First-principles data

We ran r2SCAN on MoCu in P4/mmm, #123 and found that its atomic volume is 13.6 A^3/atom.
When Cr3N in P6_322, #182 is calculated with r2SCAN, the atomic volume is 10.0 A^3/atom.
We ran PBEsol on NbCo in P2_1/m, #11 and found that its atomic volume is 13.9 A^3/atom.
In experiments on Ca2GeO4 (Pnma), the volume is 14.46 Å³/atom (295 K, diffraction). When Ca2GeO4 (calcium orthogermanate) in Fddd, #70 is calculated with PBEsol, the atomic volume is 13.8 A^3/atom.
We ran r2SCAN on HfTaNb4B8 in C2/m, #12 and found that its atomic volume is 10.6 A^3/atom.
In the lab, MgB4 (Pnma) shows a volume of 9.04 Å³/atom (diffraction). We ran PBEsol on MgB4 (magnesium tetraboride) in Pnma, #62 and found that its atomic volume is 8.8 A^3/atom.
When Pt3S4 in Pm-3n, #223 is calculated with r2SCAN, the atomic volume is 19.7 A^3/atom.
When Cs2RuCl4Br2 in I4/mmm, #139 is calculated with PBEsol, the atomic volume is 30.1 A^3/atom.
We ran PET-OMat-S (machine-learned potential) on MgNb2Ir3 in P4/mmm, #123 and found that its atomic volume is 16.0 A^3/atom.
We ran MACE-MPA-0 (machine-learned potential) on MnCoCuAl in F-43m, #216 and found that its atomic volume is 12.3 A^3/atom.
We ran r2SCAN+D4 on Sr8Ag in I4/mmm, #139 and found that its atomic volume is 48.8 A^3/atom.
When ordered Mg0.25Cd0.75Te in P-43m, #215 is calculated with LDA, the atomic volume is 32.5 A^3/atom.
When Sc4BiTeS2 in Pmmm is calculated with PET-OMat-S (machine-learned potential), the atomic volume is 22.5 A^3/atom.
When FeCo2Ni5 in Cmmm, #65 is calculated with PET-OMat-S (machine-learned potential), the atomic volume is 10.9 A^3/atom.
When Zr3TiV8N4 in I4mm is calculated with PBEsol, the atomic volume is 12.5 A^3/atom.
We ran r2SCAN on W2Sb3 in C2/m, #12 and found that its atomic volume is 21.4 A^3/atom.